{"compound": "LaPd5", "space_group": "No. 191", "experimental value": "volume 17.97 Å³/atom (diffraction)", "method": "DFT-PBEsol", "volume [Å³/atom]": 17.9}
{"compound": "h-BN", "system": "+0.5% uniaxial deformation along [1-100]", "method": "DFT (LDA)", "energy relative to the unstrained cell [meV/atom]": 0.592, "uniaxial stress, positive in tension [GPa]": 4.446}
{"compound": "Ta3SbO10", "space_group": "Pm", "method": "DFT-PBEsol", "remark": "doubtful: it includes the strain energy of another functional's geometry", "formation energy [eV/atom]": -2.45}
{"compound": "Sr2CaO3", "space_group": "No. 164", "system": "under biaxial strain of +1.2% in the (0001) plane", "method": "rigid-ion Morse (force field)", "energy relative to the unstrained cell [meV/atom]": 1.880, "mean in-plane stress, positive in tension [GPa]": 1.549}
{"compound": "tetragonal YOCl", "space_group": "P4/nmm", "method": "DFT-r2SCAN", "remark": "without LO-TO splitting", "highest zone-center phonon frequency [cm-1]": 524}
{"compound": "AuCu I", "system": "under biaxial strain of -2% in the (001) plane", "experimental value": "unstrained AuCu (P4/mmm): a = 2.8, c = 3.67 Å (diffraction)", "method": "DFT-PBE", "remark": "doubtful: the k-mesh, or the interpolation on it, may be too coarse", "lattice constant a [Å]": 2.842, "lattice constant c [Å]": 3.685, "longest distance from Cu to its first shell of neighbours [Å]": 2.842, "strain normal to the (001) plane [%]": 3.346}
{"compound": "Sr2MnCoO6", "space_group": "No. 123", "method": "PET-OMat-S (machine-learned potential)", "volume [Å³/atom]": 11.6}
{"compound": "ordered Ge0.5Si0.5O2", "space_group": "No. 109", "method": "DFT-PBEsol", "hole mass (harmonic mean over directions) [m_e]": 1.290}
{"compound": "Ti3WSi8", "space_group": "Amm2", "system": "on the lattice of Ti3WAl8", "method": "SCAN", "density of states within about 0.4 eV of the Fermi level [states/eV per atom]": 0.638}
{"compound": "SnGeSi2O8", "space_group": "No. 6", "system": "under biaxial strain of +1% in the (010) plane", "method": "DFT (LDA)", "energy relative to the unstrained cell [meV/atom]": 2.466, "mean in-plane stress, positive in tension [GPa]": 4.301}
{"compound": "β-P4S5", "method": "GLLB-SC", "theoretical band gap [eV]": 3.72}
{"compound": "MnCuZnAl", "space_group": "No. 99", "method": "DFT-PBE", "lattice constant a [Å]": 2.763, "lattice constant c [Å]": 20.82, "density [g/cm³]": 6.608, "mean distance to the nearest neighbour [Å]": 2.602, "shortest distance from Mn to its first shell of neighbours [Å]": 2.579, "longest distance from Mn to its first shell of neighbours [Å]": 2.763}
{"compound": "Co2Ge", "space_group": "No. 62", "system": "+2% equibiaxial strain in (010), other strain components zero", "method": "DFT-PBE", "net magnetic moment [μB/atom]": 0.40}
{"compound": "Cd2TiGeO6", "space_group": "No. 146", "method": "DFT-PBE", "hole mass (harmonic mean over directions) [m_e]": 1.280}
{"compound": "InGa3O6", "space_group": "R-3", "method": "r²SCAN+D3(BJ)-ATM", "formation energy [eV/atom]": -2.01}
{"compound": "C", "system": "atomically thin sheet, ε_biax = -1% in plane", "method": "AIREBO (force field)", "energy relative to the unstrained cell [meV/atom]": 7.170, "mean in-plane stress, positive in tension [N/m]": -4.663}
{"compound": "ordered Sn0.25Ge0.75", "space_group": "No. 115", "method": "WC", "formation energy [eV/atom]": 0.04}
{"compound": "rock-salt LaSb", "space_group": "Fm-3m", "system": "+1% biaxial strain in the (001) plane", "method": "vdW-DF2", "remark": "without LO-TO splitting", "highest zone-center phonon frequency [cm-1]": 104}
{"compound": "LaAlGe", "space_group": "No. 109", "experimental value": "band gap 0 eV (a metal, no gap)", "method": "DFT-PBE", "theoretical band gap [eV]": 0.00}
{"compound": "CdGa5P4", "space_group": "No. 160", "method": "r²SCAN+rVV10", "density of states within about 0.2 eV of the Fermi level [states/eV per atom]": 0.247}
{"compound": "ordered Sn0.25Ge0.75S", "space_group": "No. 12", "method": "PET-MAD-S 1.6 (machine-learned potential)", "bulk modulus [GPa]": 45}
{"compound": "Cu2AsBr", "space_group": "No. 156", "system": "-1.5% uniaxial deformation along [11-20]", "method": "DFT-PBEsol", "lattice constant a [Å]": 3.569, "lattice constant c [Å]": 7.265, "density [g/cm³]": 5.919, "mean distance to the nearest neighbour [Å]": 2.326, "shortest distance from Cu to its first shell of neighbours [Å]": 2.249, "longest distance from Cu to its first shell of neighbours [Å]": 2.473}
{"compound": "Cd5MgS6", "space_group": "No. 8", "method": "DFT-r2SCAN", "volume [Å³/atom]": 24.9}
{"compound": "SrTi2ZrO6", "space_group": "No. 123", "system": "pressure: 4 GPa", "method": "DFT-r2SCAN", "remark": "doubtful", "largest spin moment on one atom [μB]": 0.000}